crystal  symmetry  system  functional  remark  result  measured
ytterbium oxychloride (YbOCl)  R3̄m  -  LDA (VWN)  -  N(E) within ~0.2 eV of EF 3.801 states/eV per atom  -
ordered GaSe₀.₇₅S₁.₂₅  P1  (001) plane strained biaxially by +1.2%  PBEsol  -  lowest zone-centre optic mode frequency (negative when imaginary) 50.32 cm-1  -
NiGaSb  R3̄m  -  r2SCAN  -  volumetric mass density 7.753 g/cm³; mean NN distance 2.454 angstrom; cell length a 4.222 angstrom; lattice parameter c 20.83 angstrom; mean distance between the gallium site and the 10 closest atoms 2.770 angstrom  -
Br₃F  Cmc2₁  -  HSE06+D3  -  theoretical direct gap Eg,dir 3.133 eV  -
Heusler MgNi₂In  Fm3̄m  -  r2SCAN  -  cell volume per atom 14.3 Å³ per atom  -
Zn₄SSeTe₂  Cm  -  LDA  -  cell volume per atom 23.7 Å³ per atom  -
SrAl₂Te₄  I422  -  PBEsol+D3(BJ)  -  ΔHf -0.79 eV/atom  -
aluminum antimonide (AlSb)  -  uniaxial [111] strain of -3%  HSE06  -  theoretical band gap 1.44 eV  unstrained AlSb (F-43m): band gap = 1.6 eV
Cu₆In₂N  Fm3̄m  at the lattice parameters of Ni₆In₂N  AM05  -  N(E) within ~0.2 eV of EF 0.474 states/eV per atom  -
ZrSiC₂  P3m1  at p = 5 GPa  HSE06  -  theoretical direct gap Eg,dir 1.403 eV  -
AgMnInS₃  P1  -  Hartree-Fock  -  cell volume per atom 27.2 Å³ per atom  -
Ca₆SnO₈  Fm3̄m  at p = 1.5 GPa  HSE06  -  theoretical band gap 4.96 eV  -
Na₂AuCoO₄  Cm  (100) plane strained biaxially by +0.75%  WC  -  maximum site-projected spin moment 1.525 Bohr magnetons  -
lithium aluminum disulfide (LiAlS₂)  P6₃/mmc  -  GW (G₀W₀@LDA)  -  theoretical direct gap Eg,dir 3.661 eV  -
bismuth oxyfluoride (BiOF)  R3̄m  at the lattice parameters of ErOF  PBEsol+SOC  -  theoretical band gap 2.38 eV  unstrained BiOF (P4/nmm): band gap = 3.6 eV (approximate value)
WMo₂Si₆  C222  -  mBEEF  -  ΔHf -0.31 eV/atom  -
CaBe₅As₄  P3̄m1  -  MVS  -  theoretical band gap 1.02 eV  -
B₂PAs  P4̄m2  at p = 12 GPa  WC  -  theoretical direct gap Eg,dir 1.202 eV  -
ordered Sn₀.₃₇₅Ge₀.₆₂₅  Cm  (001) plane strained biaxially by +3%  r2SCAN  -  cell length a 16.28 angstrom; lattice parameter b 4.369 angstrom; lattice parameter c 7.305 angstrom; volumetric mass density 5.260 g/cm³; mean NN distance 2.565 angstrom; minimum first-shell distance around Ge 2.511 angstrom  -
ZrAg₅  P6̄2m  -  SOGGA11  -  cell volume per atom 19.0 Å³ per atom  -
InAl2  R-3m  -  HSE12s  without LO-TO splitting  top zone-centre optical mode 249 cm-1  -
Ca₄Bi₆O₁₃  Amm2  -  LDA  doubtful: it includes the strain energy of another functional's geometry  ΔHf -2.18 eV/atom  -
CsKH2O2  P1  -  SevenNet-0 (machine-learned potential)  doubtful: the cell and its end members may not have kept one structure  ΔH_mix relative to KHO (Cmc21) and CsHO (Cmc21) 27.26 meV/atom  -
Ca₄Po₃Te  Pm3̄m  (001) plane strained biaxially by +3.6%  DD-r²SCANH  -  theoretical band gap 2.75 eV  -
ThOHF  R3̄m  -  rVV10  -  hole effective mass (harmonic mean over directions) 1.315 m₀; G_VRH 21.53 GPa; Young's modulus E in the Hill approximation 58.21 GPa; second-order elastic constant C11 211.7 GPa; second-order elastic constant C12 106.7 GPa  -
BeO  F-43m  +1.5% biaxial strain in the (001) plane  DD-r²SCANH  -  theoretical direct gap Eg,dir 11.16 eV  unstrained BeO (wurtzite, P63mc): band gap = 10.6 eV
RbNbO3  R3m  -  HSE06  -  theoretical band gap 4.02 eV  -
orthorhombic WSnO₄  -  (001) plane strained biaxially by +1%  PBEsol  -  cell volume per atom 13.8 Å³ per atom  unstrained WSnO4 (Pnna): volume = 13.65 Å³/atom (diffraction)
Ti₃GeO₈  Pmmm  -  MS1  -  cell volume per atom 10.3 Å³ per atom  -
ordered Hf₀.₅Ti₀.₅Ge₂  Amm2  (001) plane strained biaxially by +2.4%  r2SCAN  -  maximum first-shell bond length around titanium 3.012 angstrom; strain along the (001) plane normal -1.920 %  -
trigonal BaSi2  P-3m1  at 0.5 GPa  TM  -  cell volume per atom 24.2 Å³ per atom  BaSi2 (P-3m1) at ambient pressure: volume = 25.20 Å³/atom (diffraction)
Al₃Sb₂As  Cm  -  MACE-MPA-0 (machine-learned potential)  -  ΔHf -0.24 eV/atom  -